First-principles data

With LDA, we obtain for HfO₄Si (I-4m2) a static permittivity of 13. As measured, HfO4Si (amorphous) has a static permittivity of 11.

With MACE-MPA-0 (machine-learned potential), we obtain for Li2SbNbO6 (R-3) (-0.75% uniaxial strain along [0001]) an energy relative to the unstrained cell of 0.346 meV/atom and a uniaxial stress, positive in tension of -1.366 GPa.

Calculations on Li2TaPO6 (P4/m) with SevenNet-l3i5 (machine-learned potential) yield a bulk modulus of 169 GPa.

Calculations on AsIn₂Sb (Pmc2₁) with LDA (remark: doubtful: it includes the strain energy of another functional's geometry) yield an energy relative to the P3m1 order of -10.90 meV/atom.

With PBE, we obtain for Cd₃Se₂SnTe₂ (P4mm) (+0.8% uniaxial strain along [110]) a density of states within about 0.2 eV of the Fermi level of 0.252 states/eV per atom.

With PBE, we obtain for CrTa₂TiW₂ (C2/m) a density of states within about 0.2 eV of the Fermi level of 0.441 states/eV per atom.

Calculations on GeMoSi (I4mm) (+1.5% uniaxial strain along [110]) with PBE (remark: doubtful) yield a density of states within about 0.2 eV of the Fermi level of 0.130 states/eV per atom.

Calculations on LaYO3 (P3m1) (on the lattice of LaScO3) with PBEsol yield a calculated band gap of 4.1 eV.

With PBE, we obtain for NbSb₂ (C2/m) (-2.4% biaxial strain in the (010) plane) a density of states within about 0.2 eV of the Fermi level of 0.174 states/eV per atom, an energy relative to the unstrained cell of 18.53 meV/atom and a mean in-plane stress, positive in tension of -5.420 GPa.

Calculations on IrO₄Ta (P2₁/c) (at 15 GPa) with r2SCAN+D3(BJ)-ATM yield a calculated smallest direct gap of 1.077 eV.

With LDA, we obtain for Ag₂CsF₆Rb (P4/mmm) (P4/mmm order with 67% unlike pairs) a volume of 16 Å³ per atom.

With PBEsol, we obtain for Al₃O₆V (R3) (-1% biaxial strain in the (0001) plane) a net moment of 0.2 μB per atom.

With MACE-MPA-0 (machine-learned potential), we obtain for Mg₂S₃SeSn₂ (Pm) a shear modulus (Hill average) of 28.13 GPa and a Young's modulus (Hill average) of 72.62 GPa.

With PBE, we obtain for rhombohedral Sb (R-3m) (+2% biaxial strain in the (0001) plane) a strain normal to the (0001) plane of -2.116 %.

With PBEsol, we obtain for Bi₂O₅Sr₂ (P2₁/c) an energy of formation of -2.0 eV per atom.

With PBEsol, we obtain for InAlPBi (R3m) a density of 5.641 g/cm³, a mean distance to the nearest neighbour of 2.580 Å, a lattice constant a of 4.231 Å, a lattice constant c of 21.74 Å and a mean distance from the Bi site to its 4 nearest neighbours of 2.788 Å.

With PET-OMAD-S (machine-learned potential), we obtain for C₂TaV (P-6m2) a shear modulus (Hill average) of 147.7 GPa, a Young's modulus (Hill average) of 383.3 GPa, an elastic constant C11 of 552.4 GPa, an elastic constant C12 of 170.2 GPa, an elastic constant C13 of 213.6 GPa and an elastic constant C33 of 547.5 GPa.

Calculations on β-CK₂O₃ (C2/c) (+1.5% uniaxial strain along [010]) with SevenNet-0 (machine-learned potential) yield an energy relative to the unstrained cell of 0.566 meV/atom and a uniaxial stress, positive in tension of 0.727 GPa.

Calculations on HfS₄V (C2/m) with r2SCAN yield a density of states within about 0.2 eV of the Fermi level of 0.338 states/eV per atom, a spin polarisation near the Fermi level of 89.39 % and a largest spin moment on one atom of 1.193 μB.

Calculations on Cl₄CoLi₂ (Cmmm) (-4.5% biaxial strain in the (001) plane) with PBE yield a volume of 18 Å³ per atom.

With r2SCAN, we obtain for MgP₂Si (P3m1) a volume of 21 Å³ per atom. In the lab, MgP2Si (I-42d) shows a volume of 20.65 Å³/atom (diffraction).

With PBE, we obtain for CrO₂Pd (C2/m) (-3% uniaxial strain along [010]) (remark: doubtful: the average over energy may be far from the value at the Fermi level itself, and can even change the other way) a density of states within about 0.4 eV of the Fermi level of 0.356 states/eV per atom.

Calculations on layered perovskite La₂Li₂O₁₀Ti₃ with PBEsol yield a mean electron mass of 0.58 electron masses.

With GFN1-xTB (tight binding), we obtain for 15R-CSi (+1% biaxial strain in the (0001) plane) a calculated band gap of 2.3 eV. In experiments on unstrained CSi (15R, R3m), the band gap is 3.0 eV (indirect).